First-principles data

When unstrained AgAlSe2 (I-42d) is measured, the volume is 23.83 Å³/atom (diffraction).
Q: What does PET-MAD-S 1.6 (machine-learned potential) give for chalcopyrite silver aluminum selenide (biaxially strained by -1.5% in the (110) plane)?
A: The volume is 24.2 Å³/atom.

Task: estimate the SevenNet-l3i5 (machine-learned potential) result for In4ZnCdO8 (F-43m).
Answer: volume 13.9 Å³/atom

Q: What does DFT-PBE give for LiSi2 (P-3m1)?
A: The volume is 18.5 Å³/atom.

Q: What does rev-vdW-DF2 give for MoW3Se8 (P-6m2) (under uniaxial strain of +1.5% in the [1-100] direction)?
A: The volume is 20.8 Å³/atom.

Q: What does EAM (force field) give for Ni5PtCo3Fe3 (Pm) (under uniaxial strain of -1.2% in the [001] direction)?
A: The volume is 11.3 Å³/atom.

Q: What does PET-OMAD-S (machine-learned potential) give for ScInGaAlO6 (R3) (-3% biaxial strain in the (0001) plane)?
A: The volume is 10.1 Å³/atom.

Task: estimate the DFT (LDA) result for TiHfSi2 (P2_1/m).
Answer: volume 15.4 Å³/atom

Q: What does DFT-PBE give for K2HgSnCl6 (P4/mmm)?
A: The volume is 32.3 Å³/atom.

Q: What does DFT-PBE give for La2Ag4PbGa (R-3m)?
A: The volume is 23.9 Å³/atom.

Task: estimate the DFT-PBE result for Zn2HgMgS4 (P3m1) (P3m1 ordering, 10% unlike pairs).
Answer: volume 22.4 Å³/atom

Task: estimate the CHGNet 0.3.0 (machine-learned potential) result for SnBaO2S (P4/mmm) (at p = 4 GPa).
Answer: volume 17.8 Å³/atom

Task: estimate the DFT-PBE result for PbAg4SrO4 (C2) (biaxially strained by +3% in the (010) plane).
Answer: volume 19.3 Å³/atom

Q: What does PBE+U give for CrMgB3O7 (Cmme)?
A: The volume is 8.7 Å³/atom.

In the lab, Sn (Fd-3m) shows a volume of 34.19 Å³/atom (diffraction).
Q: What does DFT-PBE give for diamond cubic tin?
A: The volume is 36.9 Å³/atom.

Measurements on CsPbBr3 (Pm-3m) find a volume of 40.45 Å³/atom (diffraction).
Q: What does r²SCAN+D3(BJ) give for α-cesium lead bromide?
A: The volume is 41.0 Å³/atom.

Task: estimate the EAM (force field) result for Ni4PdPtFe2 (Pmmm) (biaxially strained by +2% in the (001) plane).
Answer: volume 12.0 Å³/atom